Computed values

Ba2AlBiO6 (space group Fm-3m)
functional: HSE06
D_calc: 7.582 g/cm3
mean NN distance: 2.151 angstrom
cell length a: 8.100 angstrom
mean distance d_avg of the 8 nearest atoms from the Ba site: 2.865 angstrom

YAgS2 (space group P-3m1)
functional: HSE06
remark: without LO-TO splitting
ω_max(Γ): 279 cm-1

LiScAgAl (space group F-43m)
functional: r²SCAN
enthalpy of formation: -0.37 eV atom⁻¹

AgCNS (space group R3m)
functional: HSE06
volume per atom: 23.5 A^3/atom
expt.: AgCNS (C2/c): volume 18.00 Å³/atom (293 K, diffraction)

Na2HOCl (space group P21/m)
functional: HSE06+BSE
binding energy of the lowest Q = 0 exciton: 1.115 eV
spectral position of the lowest-energy bright exciton: 4.540 eV
index of refraction n at a wavelength of 589 nm accounting for electron-hole attraction: 1.697

Pt3IrSi2 (space group P-4m2)
functional: PET-MAD-S 1.6 (machine-learned potential)
remark: without LO-TO splitting
ω_max(Γ): 437 cm-1

BaCdSn2Te4 (space group P2/m)
functional: r²SCAN
mean distance d_avg of the 6 nearest atoms from the Cd site: 3.196 angstrom

Rb2Pt3Te4 (space group Fmmm)
functional: PBEsol
remark: without LO-TO splitting
ω_max(Γ): 195 cm-1

MgAg2Sn (space group P4/mmm)
functional: PBEsol
remark: without LO-TO splitting
ω_max(Γ): 228 cm-1

Cr2Ru3Ir3 (space group Fmmm)
functional: PET-OMat-S (machine-learned potential)
compression modulus: 257 GPa

In2AlAsSb2 (space group P3m1)
functional: r²SCAN+SOC
volume per atom: 30.9 A^3/atom

Hg4As5P3 (space group P1)
functional: HSE06
enthalpy of formation: 0.00 eV atom⁻¹

TaTiGe2 (space group P2/m)
functional: PET-OMat-S (machine-learned potential)
Voigt–Reuss–Hill shear modulus: 50.53 GPa
Young's modulus (Voigt–Reuss–Hill average): 134.8 GPa
isotropic Poisson ratio (VRH): 0.334
speed of sound (longitudinal, polycrystalline): 4.667 km/s
aggregate shear-wave velocity V_S: 2.328 km/s
θ_D^el: 304.5 K

ZrTiCuIn (space group P4mm)
functional: rSCAN
remark: doubtful
Fermi velocity averaged over the Fermi surface: 2.655 10⁵ m/s

CaYCuS3 (space group C2/m)
functional: LDA
calculated E_g^dir: 0.503 eV

cubic antiperovskite Ca3AuN, +2.4% [001] uniaxial strain, lateral dimensions fixed
functional: HSE06
mean density of states in a window of roughly ±0.2 eV centred on E_F: 0.449 states/eV per atom
strain-induced change in total energy: 3.985 meV atom⁻¹
applied uniaxial stress (σ > 0 for tension): 2.291 GPa

SrCaBi2O6 (space group R3), -2.25% (10-10) biaxial strain, out-of-plane dimension fixed
functional: revPBE0
calculated band gap E_g: 4.24 eV

Ge2ZnS2Te (space group P3m1)
functional: PET-OMAD-S (machine-learned potential)
remark: doubtful: the cell is unstable against strain in DFT
elastic stiffness coefficient c11: 82.65 GPa
elastic stiffness coefficient c12: 49.23 GPa
elastic stiffness coefficient c13: 18.53 GPa
elastic stiffness coefficient c33: 34.30 GPa
elastic stiffness coefficient c44: -11.91 GPa

Mg3CdO4 (space group Cmmm)
functional: r²SCAN+rVV10
volume per atom: 10.3 A^3/atom

L12 CrNi3, uniaxial [001] strain of -2%
functional: WC
magnetic moment: 0.55 Bohr magnetons per atom

ScNi3B2 (space group P6/mmm)
functional: PET-OMat-S (machine-learned potential)
highest Γ-point phonon frequency of the simulation cell: 684.5 cm-1

Be2SnGeAs4 (space group I-4)
functional: r²SCAN
volume per atom: 21.0 A^3/atom

SrHfCoAs2 (space group I-4m2)
functional: HSE06
magnetic moment: 0.29 Bohr magnetons per atom

Ta3W (space group Cmcm)
functional: r²SCAN
D_calc: 17.34 g/cm3
mean NN distance: 2.810 angstrom
cell length a: 6.539 angstrom
b: 9.220 angstrom
lattice parameter c: 4.618 angstrom
mean distance d_avg of the 8 nearest atoms from the Ta site: 2.832 angstrom